First-principles data

[r2SCAN meta-GGA] fcc Ga: volume per atom = 18 Å^3/atom; vs experimental value: Ga (Cmcm): volume 18.68 Å³/atom (257 K, diffraction)